Computed values

## triclinic Ag2ZnHgAs2S6 in P1, triclinic
PBEsol results
atomic volume: 21 A^3/atom

## monoclinic Al4P3As in Pm, monoclinic, (100) biaxial strain, ε = -0.75%
GFN1-xTB (tight binding) results
atomic volume: 21 A^3/atom

## orthorhombic tin(IV) selenide in Ibam, orthorhombic
PBE+D3(BJ) results
atomic volume: 31 A^3/atom
experiment: SnSe2 (P-3m1): volume = 25.74 Å³/atom (diffraction)

## trigonal Pt6GeSi2 in P31m, trigonal
MACE-MPA-0 (machine-learned potential) results
atomic volume: 15 A^3/atom

## Nb4AsP3 in Pmm2, -1% biaxial strain in the (001) plane
PET-OMat-S (machine-learned potential) results
atomic volume: 16 A^3/atom

## tetragonal tantalum phosphide in I41md, tetragonal, uniaxial [100] strain of -2.4%
LDA results
atomic volume: 15 A^3/atom

## cubic nickel monosulfide in Fm-3m, cubic
PBE results
atomic volume: 13 A^3/atom
experiment: NiS (R3m): volume = 13.96 Å³/atom (diffraction)

## tetragonal HfZrC2 in P4/mmm, tetragonal
SevenNet-0 (machine-learned potential) results
atomic volume: 13 A^3/atom

## rhombohedral bismuth scandate in R3c, rhombohedral
PBE results
atomic volume: 14 A^3/atom
experiment: BiScO3 (C2): volume = 13.73 Å³/atom (diffraction)

## tetragonal Cs2BaPbCl6 in P4/mmm, tetragonal, pressure: 6 GPa
PBE results
atomic volume: 34 A^3/atom

## hexagonal lanthanum oxysulfide, (11-20) biaxial strain, ε = +2.4%
PBEsol results
atomic volume: 20 A^3/atom
experiment: unstrained La2O2S (P-3m1): volume = 19.70 Å³/atom (diffraction)

## monoclinic InAl2AsBi2 in Cm, monoclinic
LDA results
atomic volume: 29 A^3/atom

## SiGe3 in P3m1, +2% biaxial strain in the (0001) plane
CHGNet 0.3.0 (machine-learned potential) results
atomic volume: 23 A^3/atom

## ZrVCl6 in Fm-3m
PBE results
remark: not the ground state
atomic volume: 30 A^3/atom

## monoclinic ZrSi5N8 in Pm, monoclinic
LDA results
atomic volume: 11 A^3/atom

## Ti6AlSiC4 in P-6m2, -3% uniaxial strain along [11-20]
PBE results
atomic volume: 12 A^3/atom